{"formula": "ZrPt₂S₃Se₃", "sg": "P3m1", "xc": "LDA", "remark": "doubtful: it includes the strain energy of another functional's geometry", "formation enthalpy [eV per atom]": -0.80}
{"formula": "TiTa₄W₅ intermetallic", "sg": "P4/mmm", "xc": "PET-OMAD-S (machine-learned potential)", "elastic constant C44 [GPa]": 49.03, "Poisson's ratio (Voigt–Reuss–Hill average)": 0.394, "longitudinal wave speed c_L in a polycrystal [km s⁻¹]": 4.089, "transverse acoustic velocity v_T in polycrystalline form [km s⁻¹]": 1.708, "Debye temperature Θ_D from the average sound velocity [K]": 226.7}
{"formula": "kesterite-type copper zinc tin sulfide", "xc": "r2SCAN", "cell volume per atom [Å3/atom]": 19.8, "lab value": "volume = 20.02 Å³/atom (293 K, diffraction)"}
{"formula": "tetragonal SrTiO3", "sg": "I4/mcm", "case": "-3% biaxial strain in the (001) plane, other dimensions held", "xc": "PBEsol", "remark": "doubtful", "low-frequency dielectric constant": 249.4, "lab value": "unstrained SrTiO3 (tetragonal perovskite, I4/mcm): static permittivity = 20000 (4 K, low-temperature saturation value, quantum paraelectric)"}
{"formula": "Hf₂RhZn₃ intermetallic", "sg": "P4mm", "xc": "r2SCAN", "density [g/cm³]": 11.07, "average nearest-neighbor distance ⟨d_NN⟩ [Å]": 2.683, "length of lattice vector a [Å]": 3.093, "cell length c [Å]": 10.28, "mean bond length between the Zn site and its 10 nearest neighbours [Å]": 2.835}
{"formula": "gallium sesquisulfide (Ga₂S₃)", "sg": "R-3m", "case": "at 3 GPa", "xc": "r2SCAN+rVV10", "computed E_g [eV]": 0.18, "lab value": "Ga2S3 (α) at ambient pressure: band gap = 3.42 eV (77 K, transmission and reflectivity)"}
{"formula": "Pt₄NiAl₂Co₃ intermetallic", "sg": "Amm2", "xc": "MACE-MPA-0 (machine-learned potential)", "formation enthalpy [eV per atom]": -0.45}
{"formula": "PuIn₃ intermetallic", "sg": "Pm-3m", "xc": "HSE06", "density of states within about 0.4 eV of the Fermi energy [states/eV per atom]": 0.913}
{"formula": "Cd₈Pb intermetallic", "sg": "I4/mmm", "xc": "HSE06", "computed E_g [eV]": 0.00}
{"formula": "Ca₄N₂ClI", "sg": "R-3m", "xc": "PET-OMat-S+D3(BJ) (machine-learned potential)", "softest optical mode frequency at q = 0 (negative if unstable) [1/cm]": 65.79}
{"formula": "Co3PdPtNi3", "sg": "Fmmm", "xc": "PBEsol", "total magnetic moment per atom [μB/atom]": 1.03}
{"formula": "TaFeGa5", "sg": "P4/mmm", "case": "-2.25% biaxial strain in the (001) plane", "xc": "PBEsol", "computed E_g [eV]": 0.00}
{"formula": "Ru₃NiAl₆ intermetallic", "sg": "Amm2", "xc": "r2SCAN", "density of states within about 0.2 eV of the Fermi energy [states/eV per atom]": 0.353}
{"formula": "Co₄GeSi", "sg": "P4/mmm", "case": "at the lattice parameters of Pt₄GeSi", "xc": "LDA", "density of states within about 0.2 eV of the Fermi energy [states/eV per atom]": 1.972, "spin polarization near E_F [%]": -67.99, "largest local magnetic moment (spin contribution) [Bohr magnetons]": 0.707}
{"formula": "V₂W₅ intermetallic", "sg": "C2/m", "xc": "MACE-MPA-0 (machine-learned potential)", "formation enthalpy [eV per atom]": -0.09}
{"formula": "C₁₈H₈N₄O₂", "sg": "C2/m", "xc": "r2SCAN", "remark": "doubtful", "direction-averaged hole mass m_h (harmonic mean) [mₑ]": 1.877}